Computed values

crystal, symmetry, functional, result, measured
rock-salt MgS, Fm-3m, AFQMC on the volume (with the RPA's size correction and r²SCAN's curve), volume by AFQMC 17.39 Å³ per atom; bulk modulus by AFQMC 83 GPa, "volume = 17.61 Å³/atom (diffraction), bulk modulus = 78.9 GPa"
WCaO4, I41/a, AFQMC on the volume (with the RPA's size correction), volume by AFQMC 12.96 Å³ per atom; correction by AFQMC to the volume 1.4 %, "volume = 13.04 Å³/atom (298 K, diffraction)"